First-principles data

Measurements on TaSe2 (P63/mmc) find a volume of 21.58 Å³/atom (diffraction).
Q: What does r2SCAN+rVV10 give for 1T-TaSe₂?
A: The cell volume per atom is 22.1 Å³ per atom.

Q: What does HSE give for CdBe₄Te₅ (I4̄m2)?
A: The calculated smallest valence-to-conduction band separation at the same k-point is 2.50 eV.

Task: estimate the r²SCAN result for Cu₃BS₄ (I4̄2m).
Answer: formation enthalpy -0.41 eV atom⁻¹

Task: estimate the Meep, on r2SCAN result for alpha-Sr2CrO4 (I4/mmm).
Answer: 248 nm extinction ratio as a wire-grid polarizer 9.7 dB and wire-grid polarizer transmittance at 248 nm 59 %

Task: estimate the r²SCAN result for TiNi₆Cu(201) (P4/mmm).
Answer: WF 4.82 eV

Task: estimate the r²SCAN result for CrCo₆Ga₅ (Cmmm).
Answer: K_0 182 GPa

Q: What does r²SCAN give for the (10-11) surface of Ag6Au7 (R-3m) (remark: perhaps lowered by a distortion)?
A: The E_surf is 0.84 J m-2.

Q: What does r2SCAN+rVV10 give for HfNi₂Al₅ (I4/mmm)?
A: The formation enthalpy is -0.57 eV atom⁻¹.